HfRuAl2 [No. 216] by PBEsol → volume 15.4 Å³ per atom
Fe3Ge [No. 225], (110)-plane biaxial strain: +1% by r2SCAN → volume 12.0 Å³ per atom [experimental value: unstrained Fe3Ge (P63/mmc): volume = 12.21 Å³/atom (diffraction)]